MgCd3Si4P8 (space group Cc, no. 9)
functional: HSEsol
remark: without LO-TO splitting
top optical phonon: 518 cm⁻¹

AcPSe3 (space group P2_1/m, no. 11)
functional: r2SCANh
remark: without LO-TO splitting
top optical phonon: 385 cm⁻¹

CsYSnS4 (space group P-1, no. 2)
functional: HSEsol
remark: without LO-TO splitting
top optical phonon: 318 cm⁻¹

Be2Si2C3 (space group I-4m2, no. 119)
functional: r²SCAN
remark: without LO-TO splitting
top optical phonon: 974 cm⁻¹

defect chalcopyrite HgAl2Te4
functional: HSEsol
remark: without LO-TO splitting
top optical phonon: 338 cm⁻¹

rhombohedral LaWN3
functional: r2SCANh
remark: without LO-TO splitting
top optical phonon: 1005 cm⁻¹

Ti2PoO6 (space group Pnma, no. 62)
functional: HSE
remark: without LO-TO splitting
top optical phonon: 877 cm⁻¹

Ba10Mg2Al2OsTa2W3O30 (space group Immm)
functional: r2SCAN+U
remark: without LO-TO splitting
top optical phonon: 819 cm⁻¹

BaGa2O4 (space group Pna21)
functional: r2SCANh
remark: without LO-TO splitting
top optical phonon: 832 cm⁻¹

Zn3Si2As6H4 (space group I-42d, no. 122)
functional: r2SCANh
remark: without LO-TO splitting
top optical phonon: 2265 cm⁻¹

CsLu2TaO6 (space group C2/m, no. 12)
functional: r2SCANh
remark: without LO-TO splitting
top optical phonon: 704 cm⁻¹

In2AlN3 (space group Cmc2_1, no. 36)
functional: r2SCANh
remark: without LO-TO splitting
top optical phonon: 706 cm⁻¹

Ruddlesden-Popper Sr2TiO4 (space group I4/mmm, no. 139)
functional: HSE
remark: without LO-TO splitting
top optical phonon: 575 cm⁻¹
expt.: highest zone-centre phonon 578 cm⁻¹ (powder, Raman)

MgBeSiO4 (space group Pnma, no. 62)
functional: r²SCAN
remark: without LO-TO splitting
top optical phonon: 1028 cm⁻¹

SnTa2MoSe3S3 (space group P63)
functional: HSEsol
remark: without LO-TO splitting
top optical phonon: 405 cm⁻¹

Lu2WO6 (space group P2/c, no. 13)
functional: r2SCANh
remark: without LO-TO splitting
top optical phonon: 859 cm⁻¹

Cs3LuHf2Ge3TeO16 (space group Cm, no. 8)
functional: r2SCANh
remark: without LO-TO splitting
top optical phonon: 878 cm⁻¹

LiNbWO6 (space group R3)
functional: r2SCANh
remark: without LO-TO splitting
top optical phonon: 892 cm⁻¹

NbVO5 (space group P21/c)
functional: r2SCAN+U+rVV10
remark: without LO-TO splitting
top optical phonon: 1039 cm⁻¹

monoclinic Ca2Nb2O7
functional: r²SCAN
remark: without LO-TO splitting
top optical phonon: 874 cm⁻¹

GaAlO3 (space group Cc)
functional: r²SCAN
remark: without LO-TO splitting
top optical phonon: 973 cm⁻¹

KNa11Al4F24 (space group R3)
functional: r²SCAN
remark: without LO-TO splitting
top optical phonon: 641 cm⁻¹

V2Mo3O14 (space group Pc, no. 7)
functional: r2SCAN+U
remark: without LO-TO splitting
top optical phonon: 1066 cm⁻¹

LaYGa2O6 (space group R3, no. 146)
functional: r²SCAN
remark: without LO-TO splitting
top optical phonon: 711 cm⁻¹